Calculated properties

According to r2SCAN+rVV10, AgPS₅Ti (P1̄) has an electron mass (at 2° from a) of 0.98 m_e and an electron mass (at 12° from the normal to the ac plane) of 4.9 m_e.
According to r2SCAN shifted to the HSE06 gap, CoErH₆ (R3̄m) has a refractive index at long wavelengths of 2.51, an electronic permittivity of 6.31, a refractive index at 589 nm of 2.65, a birefringence at long wavelengths of 0.093, a birefringence at 589 nm of 0.115 and an onset of direct absorption at 1 per μm of 3.44 eV.
According to r²SCAN, YMg4Pt (Pmma) has an elastic constant (C11) of 76.6 GPa, an elastic constant (C12) of 50.1 GPa, an elastic constant (C13) of 37.9 GPa, an elastic constant (C22) of 76.0 GPa, an elastic constant (C23) of 40.7 GPa and an elastic constant (C33) of 103 GPa.
According to r²SCAN, O₄TaZr (P2₁/c) has a cohesive energy with spin-orbit coupling of 7.28 eV/atom.
According to r²SCAN, Al₂Pd₃Sr (Cmcm) has a permittivity at 633 nm (ε1) of -11 and a permittivity at 633 nm (ε2) of 13.
At the r²SCAN level, Ba₆MgZn₂ (Immm) shows an electrons outside the atoms per formula unit of 0.39.
At the r²SCAN level, Nb₃PdTi₄ (Pmmm) shows an electrons per atom (filled shells, Ti 3d) of 2.8, a band centre from the Fermi level (filled shells, Ti 3d) of -1.35 eV, an electrons per atom (filled shells, Nb 4d) of 4.5, a band centre from the Fermi level (filled shells, Nb 4d) of -1.56 eV, an electrons per atom (filled shells, Pd 4d) of 9.2 and a band centre from the Fermi level (filled shells, Pd 4d) of -3.97 eV.
According to r2SCAN+rVV10, Cl₆GaK₃ (Cmc2₁) has a band centre from the valence band top (filled shells, Cl 3p) of -2.01 eV.
At the r²SCAN level, RbAmW2O8 (C2/c) shows a volume of 13.9 Å³/atom.
At the r2SCAN+rVV10 level, BaCsPaS₄ (I4mm) shows a distance to the next valence band of 0.21 eV.
At the r2SCAN+rVV10 level, Mn₂Te₆Tl₃U (C2/m) shows an energy above hull of 15 meV/atom, a cohesive energy of 3.49 eV/atom, a density of 7.67 g/cm³ and a formation energy with spin-orbit coupling of -0.551 eV/atom.
At the r2SCAN+rVV10 level, As₃Ba₂Ta (Cmcm) shows a nearest neighbours (Ta–As) of 2.46 Å and a nearest neighbours (Ba–As) of 3.31 Å.
At the r²SCAN level, SiY₆Zn₅ (Cmmm) shows a permittivity at 633 nm (ε1) of 1.4 and a permittivity at 633 nm (ε2) of 22.
According to HSE06, Eu₂Nb₂O₇ (C2/m) has a calculated least direct gap of 1.26 eV.
At the r2SCAN+rVV10 level, ErRb₃Se₆Y₂ (C2/m) shows a volume of 29.9 Å³/atom.
At the r²SCAN level, Ta₃Zr₄ (I4/mmm) shows an absorption of a small sphere in water (400 to 700 nm) of 19 μm²/μm³ and an absorption of a small sphere in water (700 to 1350 nm) of 3.7 μm²/μm³.
According to r²SCAN, BiCaPt (Pnma) has a unscreened plasma energy of free electrons of 3.39 eV, a least unscreened plasma energy over polarisations of 2.81 eV, a lowest plasmon of 12.02 eV, a sunlight absorbed by an opaque piece of 51 %, a daylight through a 10 nm film of 28 % and a width of hyperbolic range of 0.00 eV.
According to r²SCAN, Cu₄F₁₂Hg (Immm) has a volume of 12.9 Å³/atom.
According to HSE06, BiSnSbO6 (P-31c) has a calculated band gap of 3.44 eV. In the lab, BiSnSbO6 (cubic pyrochlore, Fd-3m) shows a band gap of 2.83 eV (powder, UV-vis diffuse reflectance).
According to r2SCAN+rVV10, pyridine iodine monochloride (P1̄) has a field gradient Vzz (N) of 1.99 ×10²¹ V/m², a field gradient's asymmetry (N) of 0.38, a quadrupole coupling size (N) of 0.983 MHz, a highest NQR line (N) of 0.830 MHz, a field gradient Vzz (I) of 6.97 ×10²¹ V/m² and a field gradient's asymmetry (I) of 0.15.
At the r²SCAN level, FeIK₂O₆ (Fm3̄m) shows an electron density of states mass of 0.71 m_e, an effective density of conduction states at 300 K of 1.5e+19 per cm³, a distance to the next conduction band of its spin of 0.46 eV, a hole mass of 1.6 m_e, a hole density of states mass of 3.2 m_e and an effective density of valence states at 300 K of 1.5e+20 per cm³.
According to r²SCAN, Ni9InGe2 (P4/mmm) has a reflectance (450 nm) of 58 %, a reflectance (550 nm) of 68 %, a reflectance (633 nm) of 70 % and a reflectance (650 nm) of 70 %.
At the r²SCAN level, Cu₂MgNi (I4/mmm) shows a width of hyperbolic range of 0.00 eV and a mean interband ε2 from 800 to 2500 nm of 29.
At the r2SCAN+rVV10 level, C15H15Cl5Cu5N3S3 (Cm) shows a bulk over shear modulus of 3.04, a longitudinal sound speed of 3.81 km/s, a transverse sound speed of 1.82 km/s, a mean sound speed of 2.05 km/s, a Debye temperature of 267 K and a minimum lattice thermal conductivity of 0.79 W/(m K).